Simulation summary

Calculations on tetragonal Br5In2K3 (I4/mmm, No. 139) with HSE06 yield a theoretical band gap of 2.41 eV.
Calculations on rutile NbO2 (P42/mnm) (at 2.5 GPa) with PBEsol yield a lowest optical phonon at the zone centre (negative if imaginary) of 100.8 cm⁻¹.
With MACE-MPA-0 (machine-learned potential), we obtain for Mg2Sn4Te2SSe3 (Cm) a bulk modulus of 37 GPa.
Calculations on orthorhombic AlGa2PSb2 (Imm2, No. 44) with r2SCAN yield a lattice constant a of 4.177 Å, a lattice constant b of 12.54 Å, a lattice constant c of 5.907 Å, a density of 4.732 g/cm³ and a mean distance to the nearest neighbour of 2.469 Å.
Calculations on tetragonal BeLi2S4Sn (I-4, No. 82) with PBEsol yield an elastic constant C13 of 40.64 GPa, an elastic constant C33 of 62.88 GPa, an elastic constant C44 of 33.58 GPa, a Poisson's ratio (Hill average) of 0.297, a longitudinal speed of sound in a polycrystal of 5.101 km/s and a transverse speed of sound in a polycrystal of 2.743 km/s.
Calculations on Y2Sc2CAs2 (I4/mmm) with r2SCAN (remark: doubtful) yield a resistivity from phonons at 300 K (in the basal plane) of 117.6 μΩ cm, a resistivity from phonons at 300 K (along c) of 168.4 μΩ cm, an electron-phonon coupling constant λ of 0.937 and an electrons' mean free path at 300 K of 1.419 nm.
Calculations on LaFeGa5 (P4/mmm) with MACE-MPA-0 (machine-learned potential) (remark: not the ground state) yield a bulk modulus of 72 GPa.
With r2SCAN, we obtain for hexagonal Hf3ScZr2 (P-62m, No. 189) a lattice constant a of 5.590 Å, a lattice constant c of 5.080 Å, a density of 9.213 g/cm³ and a mean distance to the nearest neighbour of 3.147 Å.
With HSE06, we obtain for IrPt3 (Cmmm) a volume of 14.8 Å³ per atom.
With PBEsol, we obtain for trigonal Cd4SeTe5Zn2 (P3m1, No. 156) ((0001)-plane biaxial strain: +1.5%) an energy relative to the unstrained cell of 3.401 meV/atom and a mean in-plane stress, positive in tension of 1.154 GPa.
With LDA, we obtain for tetragonal As4Hg2PbSn (I-42m, No. 121) a density of states within about 0.2 eV of the Fermi level of 0.158 states/eV per atom, a shear modulus (Hill average) of 20.46 GPa, a Young's modulus (Hill average) of 54.85 GPa, an elastic constant C11 of 75.37 GPa, an elastic constant C12 of 47.32 GPa and an elastic constant C13 of 49.15 GPa.
With r2SCAN+rVV10+SOC, we obtain for rhombohedral Cl6LiNa2Rh (R3, No. 146) (ε_[0001] = +0.8%, uniaxial) an energy relative to the unstrained cell of 0.100 meV/atom and a uniaxial stress, positive in tension of 0.172 GPa.
Calculations on trigonal BaO2Zn (P3121, No. 152) with HSE06 yield a volume of 16.8 Å³ per atom. Experimentally, BaO2Zn (P3121) has a volume of 17.00 Å³/atom (diffraction).
Calculations on rhombohedral Au3In2Sb5 (R3m, No. 160) with r2SCAN (remark: without LO-TO splitting) yield a highest zone-center phonon of 168 cm⁻¹.
Calculations on Cs2HfF6 (Fm-3m) with LDA yield a formation energy of -3.80 eV per atom.
With PBEsol, we obtain for tetragonal CsKS (P4/nmm, No. 129) a bulk modulus of 18 GPa.
Calculations on monoclinic O8P2SrZr (C2/m, No. 12) (fixed SrZrAs2O8 cell) with r2SCAN (remark: without LO-TO splitting) yield a highest zone-center phonon of 1175 cm⁻¹.
With PBEsol, we obtain for Li2ScBS4 (I-4) an elastic constant C13 of 46.17 GPa, an elastic constant C33 of 65.99 GPa, an elastic constant C44 of 19.99 GPa, a Poisson's ratio (Hill average) of 0.364, a longitudinal speed of sound in a polycrystal of 5.586 km/s and a transverse speed of sound in a polycrystal of 2.583 km/s.
Calculations on InGa3AlN5 (R3m) with GFN1-xTB (tight binding) (remark: without LO-TO splitting) yield a highest zone-center phonon of 520 cm⁻¹.
With PBEsol+DMFT, we obtain for hexagonal NbRu5 (P-62m, No. 189) a largest lasting moment of a d shell in the paramagnet of 0.126 μB, a largest instantaneous moment of a d shell of 1.714 μB and a mass enhancement of the quasiparticles of 1.185.
Calculations on orthorhombic ordered Al0.5Ga0.5N (Cmmm, No. 65) with HSE06 yield a highest zone-centre vibration of the computed cell of 798.3 cm⁻¹ and an energy of mixing from GaN and AlN in the P42/mnm structure of 5.971 meV/atom.
With PBEsol, we obtain for Sr2AgGa3 (P-6m2) a formation energy of -0.42 eV per atom.
With r2SCAN, we obtain for tetragonal FeIr3 (P4/mmm, No. 123) ((001)-plane biaxial strain: +2.25%) a volume of 14.1 Å³ per atom.
With r2SCAN, we obtain for tetragonal As3Be4K (P4/mmm, No. 123) a lattice constant a of 3.767 Å, a lattice constant c of 9.827 Å, a density of 3.571 g/cm³ and a mean distance to the nearest neighbour of 2.420 Å.